BaSrZrSnO6 (F-43m); r2SCAN; volume 14.2 Å3/atom
TaTi4C5 (R-3m, #166), +1.5% [0001] uniaxial strain; PET-MAD-S 1.6 (machine-learned potential); volume 10.5 Å3/atom
CoCuAl5 (Cm, #8); MACE-MPA-0 (machine-learned potential); volume 14.3 Å3/atom
NiAu2O4 (I41/a); MACE-MPA-0 (machine-learned potential) (remark: doubtful: it relaxed to a cell whose proportions differ from the given one's by over 8%); volume 12.2 Å3/atom
ScInAl2O6 (R3, #146); MACE-MPA-0 (machine-learned potential); volume 10.6 Å3/atom
CaIn2Si2 (P4mm, #99), +2% isotropic strain within the (001) plane; PBE+D3; volume 28.3 Å3/atom
aluminum nitride, -2.4% isotropic strain within the (10-10) plane; PET-MAD-S 1.6 (machine-learned potential); volume 10.1 Å3/atom [expt.: unstrained AlN (P63mc): volume = 10.43 Å³/atom (diffraction)]
CaOsO2Se (P4/mmm, #123); PBE; volume 16.9 Å3/atom
Ag3Al4 (Amm2, #38); r2SCAN; volume 16.8 Å3/atom
ordered Sc0.5In0.5N (R-3m, #166), -3.6% isotropic strain within the (0001) plane; optB88-vdW; volume 11.6 Å3/atom
tungsten trisulfide (P6/mmm, #191); WC; volume 27.2 Å3/atom
ordered Zr0.25Ti0.75O2 (I-42m, #121); PET-OMat-S (machine-learned potential); volume 10.6 Å3/atom
AlGaP2 (P-4m2); GFN1-xTB (tight binding); volume 22.0 Å3/atom
TaWMoP3 (P3m1, #156); PBEsol; volume 14.6 Å3/atom
elpasolite Cs2LiLuCl6, external pressure of 1.5 GPa; PBE; volume 27.5 Å3/atom
wurtzite aluminum antimonide (P6_3mc, #186); PBE; volume 30.2 Å3/atom [expt.: AlSb (F-43m): volume = 28.86 Å³/atom (diffraction)]
NbWS2Se2 (P3m1), -1.6% biaxial strain in the (0001) plane; LDA; volume 18.2 Å3/atom
ordered Mg0.25Zn0.75O (Pc, #7); rigid-ion Morse (force field); volume 11.8 Å3/atom
ordered Sn0.25Si0.25Ge0.5 (Pm, #6), -1.5% isotropic strain within the (100) plane; GFN1-xTB (tight binding); volume 25.0 Å3/atom
lead zirconate (Pnma, #62); CHGNet 0.3.0 (machine-learned potential); volume 14.6 Å3/atom [expt.: PbZrO3 (Pbam): volume = 14.27 Å³/atom (100 K, diffraction)]
TaPO (C2/m, #12); PBEsol; volume 19.0 Å3/atom
CoNiIn (P3m1); PBE; volume 14.1 Å3/atom
WMo3S3Se5 (P3m1), +1.5% biaxial strain in the (0001) plane; PET-MAD-S 1.6+D3(BJ) (machine-learned potential); volume 20.0 Å3/atom
Hf3Al3C5 (P6_3/mmc, #194), +0.5% isotropic strain within the (0001) plane; PBE; volume 12.1 Å3/atom